compound	space group	system	method	remark	result	experiment
Ti3Mo5N8	Pmm2	[001] axis strained uniaxially by -1.5%	revPBE	-	density of states N(E) averaged over approximately EF ± 0.4 eV 0.319 states/eV per atom	-
Zr3SnS8	Imm2	-	rev-vdW-DF2	-	density of states N(E) averaged over approximately EF ± 0.4 eV 0.273 states/eV per atom	-
TaNb2W3	C2/m	-	r2SCAN	-	density of states N(E) averaged over approximately EF ± 0.4 eV 0.685 states/eV per atom; relative energy E_rel (reference: Amm2 ordering) 0.429 meV/atom	-
Zr3VN4	Pm-3m	+0.5% equibiaxial strain in (001)	PBE	-	density of states N(E) averaged over approximately EF ± 0.4 eV 0.286 states/eV per atom; maximum atom-resolved spin moment 1.685 Bohr magnetons; elastic strain energy 0.988 meV/atom; avg. in-plane stress (+ = tension) 2.847 GPa	-
Ru3IrO8	Cmmm	-2% equibiaxial strain in (010)	LAK	-	density of states N(E) averaged over approximately EF ± 0.4 eV 0.478 states/eV per atom; elastic strain energy 19.27 meV/atom; avg. in-plane stress (+ = tension) -14.30 GPa	-
WTiMo2Te8	Pmm2	under uniaxial strain of +1.5% in the [100] direction, other dimensions fixed	r2SCAN	-	density of states N(E) averaged over approximately EF ± 0.4 eV 0.378 states/eV per atom	-
TiTaNbCo9	P4mm	-	RPBE	-	density of states N(E) averaged over approximately EF ± 0.4 eV 1.097 states/eV per atom	-
Mo3ReS8	Pmm2	(010) in-plane biaxial strain of +1.6%, no out-of-plane cell relaxation	GFN1-xTB (tight binding)	doubtful: it relaxed to a cell whose proportions differ from the given one's by over 8%	density of states N(E) averaged over approximately EF ± 0.4 eV 0.282 states/eV per atom; elastic strain energy 5.052 meV/atom; avg. in-plane stress (+ = tension) 2.802 GPa	-
MnCo	P4/mmm	lattice fixed to that of MnPd	PBEsol	-	density of states N(E) averaged over approximately EF ± 0.4 eV 1.573 states/eV per atom; spin polarisation in the vicinity of the Fermi level -50.70 %; maximum atom-resolved spin moment 3.284 Bohr magnetons	-
WMoAsP	Pmm2	under uniaxial strain of +4.5% in the [010] direction, other dimensions fixed	optB88-vdW	-	density of states N(E) averaged over approximately EF ± 0.4 eV 0.540 states/eV per atom	-
Ti8C5	R-3m	12 GPa	rSCAN	-	density of states N(E) averaged over approximately EF ± 0.4 eV 0.451 states/eV per atom	-
CuCr2Se4	Fd-3m	-	PBE	-	density of states N(E) averaged over approximately EF ± 0.4 eV 0.362 states/eV per atom; spin polarisation in the vicinity of the Fermi level 63.82 %; maximum atom-resolved spin moment 2.840 Bohr magnetons	ordered moment 2.81 μB (for Cr, neutron diffraction)
Sr3CrN3	P63/m	under uniaxial strain of +3% in the [0001] direction, other dimensions fixed	PBE	-	density of states N(E) averaged over approximately EF ± 0.4 eV 0.275 states/eV per atom; elastic strain energy 5.701 meV/atom; uniaxial tensile stress (negative in compression) 3.026 GPa	-
NbSSe	P-6m2	P-6m2 site ordering, fraction of unlike pairs = 5%	GFN1-xTB (tight binding)	-	density of states N(E) averaged over approximately EF ± 0.4 eV 1.035 states/eV per atom; relative energy E_rel (reference: P3m1 ordering) 26.72 meV/atom	-
SrZrRu6Si4	P6/mmm	-	PBE	-	density of states N(E) averaged over approximately EF ± 0.4 eV 0.840 states/eV per atom	-
TaWTiN3	P-6	-	PBEsol	-	density of states N(E) averaged over approximately EF ± 0.4 eV 0.150 states/eV per atom	-